crystal & symmetry & case & theory & remark & calculated direct band gap [eV] & experimental value \\
\hline
trigonal Sc$_2$GaN$_3$ & P$\bar{3}$m1, No. 164 & - & HSEsol & - & 3.169 & - \\
orthorhombic BaCaZr$_2$O$_6$ & Imm2, No. 44 & applied [001]–[010] shear of +1.5% & HSE06@PBE & - & 5.633 & - \\
hexagonal potassium iodide (KI) & P6$_3$/mmc, No. 194 & 1 GPa & PBE & - & 3.931 & KI (rocksalt, Fm-3m) at ambient pressure: band gap 6.0 eV \\
tetragonal aluminium orthophosphate (AlPO$_4$) & I$\bar{4}$, No. 82 & ε$_{biax}$ = -2.25% in the (001) plane & r2SCAN & - & 6.603 & - \\
In3GaP4 & P-43m & - & PBEsol & - & 0.768 & In0.75Ga0.25P (P63mc): band gap 1.6 eV (nanostructure, 10 K, photoluminescence assigned to band-to-band emission) \\
monoclinic Pb$_6$S$_3$SeTe$_2$ & C2/m, No. 12 & - & HSE06 & - & 1.000 & - \\
orthorhombic HgGeSe$_2$ & Pmn2$_1$, No. 31 & ε$_{biax}$ = +1.2% in the (001) plane & HSE06 & - & 1.063 & - \\
monoclinic Tl$_3$AsSe$_2$S & Cm, No. 8 & ε_[001] = +1.6%, uniaxial & GW (G0W0 from PBE) & - & 1.531 & - \\
tetragonal KInHf$_2$O$_6$ & P4/mmm, No. 123 & 7.5 GPa & PBEsol & - & 0.457 & - \\
monoclinic GeSi$_5$ & Cm, No. 8 & ε$_{biax}$ = +2.4% in the (001) plane & mBJ & - & 1.086 & - \\
NaLiNb2O6 & R3 & at 6 GPa & r2SCAN & - & 3.670 & - \\
orthorhombic hafnium(IV) silicate (HfSiO$_4$) & Cmmm, No. 65 & - & PBE & - & 1.868 & - \\
monoclinic ZrSnO$_4$ & C2, No. 5 & +1.5% biaxial (001) strain at constant perpendicular cell length & HSE06@PBE & doubtful: a control may not isolate what it is meant to, or may not be quite as described & 4.276 & - \\
orthorhombic GeSi$_3$O$_8$ & Immm, No. 71 & ε$_{biax}$ = +1.5% in the (001) plane & GW (G0W0 from PBE) & - & 6.135 & - \\
wurtzite aluminium antimonide & - & ε$_{biax}$ = -2.25% in the (10$\bar{1}$0) plane & WC & - & 0.747 & unstrained AlSb (zincblende, F-43m): smallest direct gap 2.22 eV (298 K, electroreflectance) \\
trigonal GeSc$_4$Te$_7$ & P$\bar{3}$m1, No. 164 & - & PBEsol & - & 0.979 & - \\